{"formula": "rhombohedral GaZnInO4", "sg": "R3m", "xc": "PBE0", "computed bandgap energy [eV]": 3.68, "experimental value": "GaZnInO4 (R-3m): band gap = 3.27 eV (powder, optical gap)"}
{"formula": "monoclinic ordered Sc0.8Al0.2N", "sg": "C2/m", "xc": "DFT-PBE", "volume [Å³/atom]": 10.9}
{"formula": "cubic perovskite SrNbO3", "case": "(001) biaxial strain, ε∥ = +1%, ε⊥ = 0", "xc": "DFT-PBE", "nearest-neighbor distance averaged over all atoms [angstrom]": 2.210, "minimum distance from Sr to its nearest neighbors [angstrom]": 2.886, "longest Sr–neighbour distance in the first coordination sphere [angstrom]": 2.901}
{"formula": "monoclinic ordered Sn0.5Si2Ge1.5C", "sg": "Cm", "case": "uniaxial strain ∥ [001]: +1%", "xc": "DFT-PBE", "computed bandgap energy [eV]": 0.00}
{"formula": "rock-salt indium mononitride", "sg": "Fm-3m", "xc": "DFT-PBEsol", "remark": "without LO-TO splitting", "ω_max(Γ) [1/cm]": 278, "experimental value": "InN (F-43m): highest zone-centre phonon = 457 cm⁻¹ (film, Raman scattering)"}
{"formula": "orthorhombic TiVSi2", "sg": "Cmmm", "xc": "DFT-PBE", "lattice parameter a [angstrom]": 3.473, "b lattice parameter [angstrom]": 4.263, "cell length c [angstrom]": 7.461, "ρ [g/cc]": 4.659, "nearest-neighbor distance averaged over all atoms [angstrom]": 2.523}
{"formula": "trigonal LaGaAlSb3", "sg": "P3m1", "xc": "DFT-PBEsol", "computed bandgap energy [eV]": 0.27}
{"formula": "rhombohedral ordered Cd0.5Hg0.5S0.5Se0.5", "sg": "R3m", "xc": "DFT-HSE06", "computed minimum direct band gap [eV]": 0.728}